Computed values

ordered Ga$_{0.5}$Al$_{0.5}$P (space group R3m, #160) by DFT (PBEsol) -> bulk modulus 86 GPa
Ga$_{2}$AlSbAs$_{2}$ (space group Imm2, #44) by DFT (PBEsol) -> bulk modulus 63 GPa
Cs$_{2}$PtH$_{6}$ (space group Fm$\bar{3}$m, #225) by vdW-DF -> bulk modulus 14 GPa
B2 CdAg by DFT (PBE) -> bulk modulus 75 GPa
rock-salt MgSe (space group Fm-3m) by DFT (PBE) -> bulk modulus 61 GPa [observed: bulk modulus 62.8 GPa (powder, energy-dispersive X-ray diffraction under pressure)]
W3ReO12 (space group Im-3m) by PET-OMAD-S (machine-learned potential) -> bulk modulus 237 GPa
CdZnSn2O6 (space group R3) by SevenNet-l3i5 (machine-learned potential) -> bulk modulus 130 GPa
Na4RhO4 (space group I4/m) by MACE-MPA-0 (machine-learned potential) -> bulk modulus 41 GPa
cadmium selenide (space group P6$_{3}$/mmc, #194) by DFT (PBE) -> bulk modulus 47 GPa [observed: CdSe (P63mc): bulk modulus 53 GPa]
CoCu3Al3 (space group Imm2) by MACE-MPA-0 (machine-learned potential) -> bulk modulus 120 GPa
MoNbCo$_{6}$ (space group P4/mmm, #123) by SevenNet-l3i5 (machine-learned potential) -> bulk modulus 238 GPa
Li$_{2}$ClF (space group P4/mmm, #123) by DFT (PBE) -> bulk modulus 41 GPa
InGaAlAs$_{3}$ (space group Cm, #8) by SevenNet-l3i5 (machine-learned potential) -> bulk modulus 57 GPa
ordered Sc$_{0.875}$Al$_{0.125}$N (space group R$\bar{3}$m, #166) by PET-OMat-S (machine-learned potential) -> bulk modulus 199 GPa
tantalum mononitride (space group I4$_{1}$md, #109) by DFT (PBEsol) -> bulk modulus 363 GPa [observed: TaN (phase not stated): bulk modulus 288 GPa]
Pt2Ni2Ga3Al3 (space group Pm) by DFT (PBE) -> bulk modulus 133 GPa
Ti$_{2}$V$_{3}$MoN$_{6}$ (space group P3m1, #156) by GFN1-xTB (tight binding) (remark: doubtful: it relaxed to a cell whose proportions differ from the given one's by over 8%) -> bulk modulus 205 GPa
PbGe3O8 (space group Cmmm) by MACE-MPA-0 (machine-learned potential) -> bulk modulus 172 GPa
InGaAlP$_{3}$ (space group P3m1, #156) by PET-OMat-S (machine-learned potential) -> bulk modulus 71 GPa
LN (space group P4mm, #99) by DFT (PBEsol) -> bulk modulus 121 GPa [observed: LiNbO3 (R3c): bulk modulus 112 GPa]
Sr4SbNbO8 (space group C2/m) by SevenNet-l3i5 (machine-learned potential) -> bulk modulus 81 GPa
ordered Hf$_{0.4}$Zr$_{0.2}$Ti$_{0.4}$N (space group R$\bar{3}$m, #166) by MACE-MPA-0 (machine-learned potential) -> bulk modulus 260 GPa
arsenic (space group Pm$\bar{3}$m, #221) by DFT (PBE) -> bulk modulus 78 GPa [observed: As (R-3m): bulk modulus 59 GPa]
InGaAl2S6 (space group R3) by SevenNet-l3i5 (machine-learned potential) -> bulk modulus 88 GPa